Computed values

Task: estimate the LDA (VWN) result for the Pt-Cu compound PtCu5 (P2/m).
Answer: density of states N(E) averaged over approximately EF ± 0.2 eV 0.320 states/eV per atom

Task: estimate the LDA result for W2ReO9 (Cmmm).
Answer: cell volume per atom 13.3 A^3/atom

Task: estimate the PBEsol result for TaGaP (P-62m) (+1% uniaxial strain along [0001]).
Answer: density of states N(E) averaged over approximately EF ± 0.2 eV 0.474 states/eV per atom, E(ε) − E(0) 0.491 meV per atom and uniaxial stress (+ tensile, − compressive) 1.160 GPa

Q: What does PBEsol give for ScYO3 (P63/mmc)?
A: The cell volume per atom is 13.8 A^3/atom.

Q: What does r2SCAN give for ZnSnN2 (zinc tin nitride) (P21/c)?
A: The me* is 0.07 m_e.

Q: What does PBE give for HgZnSeTe (R3m) (+2% uniaxial strain parallel to [11-20])?
A: The cell volume per atom is 30.2 A^3/atom.

Task: estimate the r2SCAN result for SrAl2ZrO6 (strontium aluminum zirconium oxide) (P4/mmm) (pressurized to 8 GPa).
Answer: reciprocal of the direction-averaged inverse hole effective mass 0.792 m_e

Q: What does WC give for the Zr-Pt-Zn compound Zr4PtZn (C2/m)?
A: The calculated band gap is 0.00 eV.

Q: What does revPBE give for the Pt-Ni-Al compound PtNi3Al4 (P4/mmm) (biaxially strained by +2.4% in the (001) plane, cell otherwise fixed)?
A: The density of states at the Fermi energy is 0.429 states/eV per atom.

Q: What does SevenNet-0 (machine-learned potential) give for a sheet of Cd2ZnCl6 (cadmium zinc chloride)?
A: The lowest q = 0 optical phonon frequency ν_opt (minus sign if imaginary) is 38.25 1/cm.

Task: estimate the GW (G0W0@PBE) result for SrTiO3 (strontium titanium oxide) (R3m).
Answer: calculated direct gap Eg,dir 4.169 eV
In experiments on SrTiO3 (Pm-3m), the smallest direct gap is 3.74 eV (photoelectrolysis quantum efficiency).

Task: estimate the GFN1-xTB (tight binding) result for 4H-SiC (P63mc) (-1.5% biaxial strain in the (10-10) plane).
Answer: cell volume per atom 11.0 A^3/atom
Experimentally, unstrained SiC (R3m) has a volume of 10.33 Å³/atom (diffraction).

Q: What does PBE+U give for CdCoF4 (cadmium cobalt fluoride) (I41/a)?
A: The heat of formation is -2.40 eV atom⁻¹.

Task: estimate the vdW-DF2 result for a sheet of CdI2 (cadmium iodide) (in-plane εxx = εyy = +4%).
Answer: E(ε) − E(0) 16.30 meV per atom and mean in-plane stress (σxx + σyy)/2 (negative in compression) 1.041 N/m

Task: estimate the PBEsol result for TlAlSb2 (thallium aluminum antimonide) (P-4m2) (+4.5% [100]/[001] shear strain).
Answer: lowest q = 0 optical phonon frequency ν_opt (minus sign if imaginary) 33.22 1/cm

Task: estimate the PBEsol result for ilmenite-type MnSnO3 (R-3) (+1.5% isotropic strain within the (0001) plane).
Answer: maximum local spin moment 4.022 Bohr magnetons, E(ε) − E(0) 4.910 meV per atom and direction-averaged in-plane stress σip (positive for tension) 4.351 GPa